Calculated properties

We ran HSE06@PBE on BaSrHf2O6 (Fm-3m) and found that its calculated direct band gap is 5.459 eV.
We ran DFT (r2SCAN) on CdTe (+1.5% biaxial strain in the (001) plane) and found that its softest optical mode frequency at q = 0 (negative if unstable) is 133.0 cm^-1.
We ran r2SCAN+rVV10 on BiSbS2 (P3m1) (remark: doubtful: it includes the strain energy of another functional's geometry) and found that its E_form is -0.27 eV/atom.
We ran PBE+U on BiCrSnO5 (C2/m) and found that its lattice constant a is 13.55 Å, its b is 5.489 Å, its unit-cell edge length c is 7.251 Å and its conventional unit-cell parameter β is 112.6 degrees.
When Zr2CN (Imma) is calculated with DFT (LDA) (remark: doubtful: it includes the strain energy of another functional's geometry), the E_form is -1.59 eV/atom.
When CdZnSSe (R3m) is calculated with DFT-PBE, the E_form is -0.69 eV/atom.
When TiSiC2 (P3m1) (-2.4% biaxial strain in the (0001) plane) is calculated with RPBE, the average volume per atom is 11.7 Å³ per atom.
When β-GaN is calculated with PET-OMat-S (machine-learned potential), the average volume per atom is 11.8 Å³ per atom. In experiments on GaN (P63mc), the volume is 11.52 Å³/atom (diffraction).
We ran DFT-PBEsol on Mg3ZnO4 (Pm-3m) (remark: doubtful) and found that its hole effective mass (harmonic mean over directions) is 0.941 m0.
When LuRhCo (Imma) is calculated with PET-OMat-S (machine-learned potential), the softest optical mode frequency at q = 0 (negative if unstable) is 84.78 cm^-1.
When Fe3Co6InAl2 (Immm) is calculated with DFT-PBEsol, the E_form is -0.20 eV/atom.
We ran DFT-PBE on Ga3AlO6 (Cm) and found that its calculated direct band gap is 2.803 eV. Experimentally, Al0.5Ga1.5O3 (alloy, monoclinic beta, C2/m) has a band gap of 5.15 eV (film, XPS energy loss onset).